DFT results

Compound, Space group, Case, measured, Functional, Remark, Result
MoTaW2, Cmm2, on the lattice of TiTaW2, -, GGA-PBE, -, density of states within about 0.2 eV of the Fermi energy 0.406 states/eV per atom; Fermi-surface average of v_F 6.979 10⁵ m/s
NiFe3Li4O8, R-3m, -, -, PBE+U, -, highest spin magnetic moment among all atomic sites 4.240 Bohr magnetons
Mg4S3Te, Pm, -, -, r2SCAN meta-GGA, -, shortest S–neighbor distance in the first coordination shell 2.440 Å; maximum first-shell S–neighbour separation r_max 2.492 Å
PbSi5N8, I-4, -, -, GGA-PBE, -, harmonic average of the effective mass of holes over crystal directions 1.280 m_0
Ca2N, R-3m, -, -, r2SCAN meta-GGA, -, density of states within about 0.2 eV of the Fermi energy 0.265 states/eV per atom; Fermi-surface average of v_F 5.210 10⁵ m/s
vacancy-ordered double perovskite Cs2TeCl6, -, -0.5% [110] uniaxial strain, -, GLLB-SC, doubtful, harmonic average of the effective mass of holes over crystal directions 2.327 m_0
hexagonal Li3Sb, P6_3/mmc, same cell size and shape as Li3Bi, "Li3Sb (Fm-3m): smallest direct gap 3.1 eV (film, optical)", HSE06@PBE, -, "theoretical direct gap E_g,dir 2.318 eV"
MoTiH, Cm, -2% [001] uniaxial strain, -, GGA-PBEsol, -, maximum first-shell Ti–neighbour separation r_max 1.875 Å; mean transverse strain ε_trans 0.873 %
LiI, P6_3/mmc, -, -, GGA-PBE, -, m_e* 0.30 m_0
Ge5Si3, P3m1, +0.8% [1-100] uniaxial strain, -, SevenNet-0 (machine-learned potential), -, V/N 22 A^3/atom
Cd2SeTe, P3m1, -, -, PBEsol0, -, theoretical electronic band gap 1.7 eV
FePb2TaO6, Fm-3m, -, -, GGA-PBE, not the ground state, V/N 13 A^3/atom
Ga2In3As5, I-4m2, -1.5% (100) biaxial strain, -, optB88-vdW, -, E(ε) − E(0) 4.018 meV atom⁻¹; direction-averaged in-plane stress σ_ip (positive for tension) -1.611 GPa
YbMg2SbBi, P3m1, -2.25% [0001] uniaxial strain, -, GGA-PBE, -, wavenumber of the lowest-lying optical phonon at the Brillouin zone centre (negative if imaginary) 65.61 cm^-1
Ti3Zr4N7, C2/m, -2% (001) biaxial strain, -, MACE-MPA-0 (machine-learned potential), -, V/N 11 A^3/atom
MoWS4, Pm, -0.5% (001) biaxial strain, "unstrained Mo0.5W0.5S2 (alloy, 2H, P63/mmc): smallest direct gap 1.94 eV (80 K, reflectance spectroscopy)", HSE06@PBE, -, "theoretical direct gap E_g,dir 2.066 eV"
GaS, -, "sheet, both in-plane lattice constants changed by -1.2%", -, HSE06@PBE, -, "theoretical direct gap E_g,dir 3.572 eV"
ZrMo2O8, -, sheet, -, PBE+D2, -, electron affinity (EA) 5.5 eV
Bi2ScBO6, R3, -, -, LAK, -, harmonic average of the effective mass of holes over crystal directions 1.422 m_0
Sr3SiSe, P3m1, at 4 GPa, -, GW (G₀W₀@LDA), -, "theoretical direct gap E_g,dir 1.080 eV"
VCaSrO4, I4mm, -, -, GGA-PBE, -, V/N 13 A^3/atom
RuSi, F-43m, -, RuSi (phase not stated): formation enthalpy -15.9 kcal/mol (298 K), GGA-PBE, -, ΔE_f 0.3 eV/atom
CrFeCo2N4, Cm, -1% biaxial strain in the (001) plane, -, MACE-MPA-0 (machine-learned potential), -, V/N 9 A^3/atom
Hf2InLiO6, Pmm2, -, -, GGA-PBEsol, -, ΔE_f -2.7 eV/atom